When unstrained MoN (P63mc) is measured, the volume is 10.01 Å³/atom (diffraction). At the SevenNet-l3i5 (machine-learned potential) level, NiAs-type molybdenum mononitride [P6<sub>3</sub>/mmc, no. 194] (+1.5% biaxial strain in the (10-10) plane) shows a volume of 10.3 Å³/atom.
At the DFT-PBEsol level, Li<sub>2</sub>ZnTiH<sub>8</sub> [P-1, no. 2] (+1.5% uniaxial strain along [001]) shows a hole mass (harmonic mean over directions) of 1.182 m_e, an energy relative to the unstrained cell of 0.014 meV/atom and a uniaxial stress, positive in tension of 0.310 GPa.